Calculated properties

We ran optB88-vdW on VS2 (P-3m1) and found that its cell volume per atom is 17.3 Å³ per atom.
We ran DFT-PBE on FeCoB2 (Pmn2_1) (-0.5% biaxial strain parallel to (010)) and found that its cell volume per atom is 7.8 Å³ per atom.
We ran DFT-r2SCAN on δ-TaN and found that its cell volume per atom is 10.7 Å³ per atom. In the lab, TaN (P6/mmm) shows a volume of 11.28 Å³/atom (diffraction).
When Mo2SSe3 (P-3m1) (20% unlike-species pairs, P-3m1 ordering) is calculated with PBE+D3(BJ), the cell volume per atom is 19.1 Å³ per atom.
When PtS (P42/mmc) (+1.5% biaxial strain in the (100) plane) is calculated with GFN1-xTB (tight binding), the cell volume per atom is 18.7 Å³ per atom. As measured, unstrained PtS (P42/mmc) has a volume of 18.36 Å³/atom (diffraction).
We ran DFT (LDA) on cubic SrMoO3 (Pm-3m) (pressure: 2 GPa) and found that its cell volume per atom is 12.0 Å³ per atom.
We ran GFN1-xTB (tight binding) on Ga8P3NAs4 (R3m) (+1.5% biaxial strain parallel to (0001)) and found that its cell volume per atom is 22.4 Å³ per atom.
We ran DFT-PBEsol on SrNi2As2 (P4/nmm) and found that its cell volume per atom is 16.8 Å³ per atom.
We ran SevenNet-0 (machine-learned potential) on Ba2ZrTiO6 (P4/mmm) (-2% biaxial strain parallel to (001)) and found that its cell volume per atom is 13.9 Å³ per atom.
We ran GFN1-xTB (tight binding) on 2H-WSe2 (P6_3/mmc) (pressure: 1.5 GPa) and found that its cell volume per atom is 18.3 Å³ per atom. In the lab, WSe2 (P63/mmc) at ambient pressure shows a volume of 20.15 Å³/atom (diffraction).
When InCrBr3 (P2_1/c) (-1.5% biaxial strain parallel to (001)) is calculated with rev-vdW-DF2, the cell volume per atom is 27.9 Å³ per atom.
We ran DFT-PBEsol on Ga2Al5As7 (C2) (43% unlike-species pairs, C2 ordering) and found that its cell volume per atom is 23.0 Å³ per atom.
When bcc Ni is calculated with DFT-PBEsol, the cell volume per atom is 10.5 Å³ per atom. Experiment gives Ni (Fm-3m) a volume of 10.94 Å³/atom (293 K, diffraction).
We ran DFT-PBEsol on Li2Ca4AgCd (R-3m) and found that its cell volume per atom is 26.9 Å³ per atom.
When CdZnSiTe4 (Aem2) is calculated with DFT-PBEsol, the cell volume per atom is 31.3 Å³ per atom.
When B2NP (Amm2) (pressure: 2 GPa) is calculated with PET-OMat-S+D3(BJ) (machine-learned potential), the cell volume per atom is 11.5 Å³ per atom.
We ran MACE-MPA-0 (machine-learned potential) on HfTiSiGe (Pmm2) (pressure: 8 GPa) and found that its cell volume per atom is 15.9 Å³ per atom.
We ran DFT-PBE on PbGe4SiN8 (C2/m) and found that its cell volume per atom is 10.9 Å³ per atom.
We ran PBE+U on Pb4Hf2V2O13 (Imm2) and found that its cell volume per atom is 14.1 Å³ per atom.
When TiZrC2 (R-3m) is calculated with DFT-PBEsol, the cell volume per atom is 11.3 Å³ per atom.
When TiV2NbO8 (Pm) is calculated with PW91, the cell volume per atom is 16.7 Å³ per atom.
When Cd4SSe3 (Cm) (uniaxial [010] strain of +1%) is calculated with RPBE, the cell volume per atom is 29.6 Å³ per atom.
We ran optB88-vdW on ZrWMo2S8 (Pmm2) (uniaxial [100] strain of +2%) and found that its cell volume per atom is 19.6 Å³ per atom.
We ran rigid-ion Morse (force field) on LiNbO3-type ZnSnO3 (R3c) and found that its cell volume per atom is 11.0 Å³ per atom.
We ran MACE-MPA-0 (machine-learned potential) on Fe8Co7Ni (P4/mmm) and found that its cell volume per atom is 11.7 Å³ per atom.
When TaW2SnSe3S5 (P3m1) (+2.4% biaxial strain parallel to (0001)) is calculated with PBE+D3(BJ) (remark: doubtful: the k-mesh, or the interpolation on it, may be too coarse), the cell volume per atom is 20.4 Å³ per atom.
We ran DFT-PBEsol on Pb3ZrTi2O9 (P4mm) (-1% biaxial strain in the (001) plane) and found that its cell volume per atom is 13.1 Å³ per atom.
We ran PET-OMat-S (machine-learned potential) on CdHgZn3Te5 (Cm) (+2% uniaxial strain along [001]) and found that its cell volume per atom is 32.3 Å³ per atom.
When stannite Cu2CoSnSe4 (+1.2% biaxial strain parallel to (110)) is calculated with PET-OMat-S (machine-learned potential), the cell volume per atom is 23.5 Å³ per atom. In experiments on unstrained Cu2CoSnSe4 (I-42m), the volume is 22.72 Å³/atom (diffraction).
We ran SevenNet-0 (machine-learned potential) on IrIn2 (Fddd) (+1.6% biaxial strain parallel to (010)) and found that its cell volume per atom is 20.7 Å³ per atom.
When Fe2CoCu (I4/mmm) is calculated with DFT-PBEsol, the cell volume per atom is 11.0 Å³ per atom.
When face-centered cubic Ti is calculated with spline MEAM (force field), the cell volume per atom is 17.8 Å³ per atom. Experiment gives Ti (P63/mmc) a volume of 17.66 Å³/atom (diffraction).